Simulation summary

PBEsol gives hexagonal ScAuGe in #186 (pressure: 10 GPa) a direction-averaged ω_p of 1.849 eV, a ħω_p,ab of 2.017 eV, an unscreened plasma frequency along c of 1.455 eV and a ρλ perpendicular to the c-axis of 55.18 10⁻¹⁶ Ω m².
PBEsol gives gray antimony (Sb) ((10-10)-plane biaxial strain: -2.25%) (remark: doubtful) a direction-averaged ω_p of 3.499 eV and a (ρλ)_avg over directions of 43.63 10⁻¹⁶ Ω m².
PBEsol gives NbCu in P63/mmc a direction-averaged ω_p of 2.888 eV, a ħω_p,ab of 2.977 eV, an unscreened plasma frequency along c of 2.700 eV, a (ρλ)_avg over directions of 23.06 10⁻¹⁶ Ω m², a ρλ perpendicular to the c-axis of 22.23 10⁻¹⁶ Ω m² and a ρλ along the c-axis of 24.91 10⁻¹⁶ Ω m².
PBEsol predicts that hexagonal PtTe in #194 has a direction-averaged ω_p of 7.202 eV, a ħω_p,ab of 6.479 eV, an unscreened plasma frequency along c of 8.463 eV, a (ρλ)_avg over directions of 8.246 10⁻¹⁶ Ω m², a ρλ perpendicular to the c-axis of 10.56 10⁻¹⁶ Ω m² and a ρλ along the c-axis of 5.730 10⁻¹⁶ Ω m².
PBEsol gives rhombohedral diyttrium carbide in #166 ((0001)-plane biaxial strain: +1.5%) (remark: doubtful) a direction-averaged ω_p of 2.411 eV and a ħω_p,ab of 2.719 eV.
In experiments on unstrained In (I4/mmm), the plasma energy is 10.9 eV (unrestricted Drude plus two-Lorentz fit). r2SCAN gives tetragonal indium in #139 (applied [001]–[100] shear of +1.5%) (remark: doubtful: the k-mesh, or the interpolation on it, may be too coarse) a direction-averaged ω_p of 10.87 eV and a (ρλ)_avg over directions of 7.098 10⁻¹⁶ Ω m².
PBEsol gives SrCd in Pm-3m (+3.38% shear strain between [001] and [110]) (remark: doubtful: the differences between the cells may be largely numerical noise or rounding) a direction-averaged ω_p of 4.869 eV and a (ρλ)_avg over directions of 14.79 10⁻¹⁶ Ω m².
PBEsol gives hexagonal Au₂AgSn in #187 a direction-averaged ω_p of 7.050 eV, a ħω_p,ab of 7.319 eV, a (ρλ)_avg over directions of 9.493 10⁻¹⁶ Ω m², a ρλ perpendicular to the c-axis of 9.379 10⁻¹⁶ Ω m² and a ρλ along the c-axis of 9.729 10⁻¹⁶ Ω m².
PBEsol predicts that tetragonal osmium dioxide in #136 has a direction-averaged ω_p of 3.445 eV, a ħω_p,ab of 3.496 eV, an unscreened plasma frequency along c of 3.341 eV, a (ρλ)_avg over directions of 15.33 10⁻¹⁶ Ω m², a ρλ perpendicular to the c-axis of 14.90 10⁻¹⁶ Ω m² and a ρλ along the c-axis of 16.26 10⁻¹⁶ Ω m².
PBEsol gives D022 NbPd₃ (applied [001]–[110] shear of +3.6%) (remark: doubtful: the differences between the cells may be largely numerical noise or rounding) a direction-averaged ω_p of 4.429 eV and a (ρλ)_avg over directions of 13.39 10⁻¹⁶ Ω m².
PBEsol gives La3ScN in Pm-3m a direction-averaged ω_p of 4.398 eV, a (ρλ)_avg over directions of 10.84 10⁻¹⁶ Ω m², a ν_VRH of 0.262, a longitudinal wave speed c_L in a polycrystal of 4.222 km/s, a transverse acoustic velocity v_T in polycrystalline form of 2.398 km/s and a Debye temperature derived from elastic moduli of 266.8 K.
r2SCAN gives cubic dicobalt phosphide in #225 a direction-averaged ω_p of 5.982 eV, a (ρλ)_avg over directions of 8.078 10⁻¹⁶ Ω m², a ν_VRH of 0.286, a longitudinal wave speed c_L in a polycrystal of 7.391 km/s, a transverse acoustic velocity v_T in polycrystalline form of 4.046 km/s and a Debye temperature derived from elastic moduli of 602.2 K.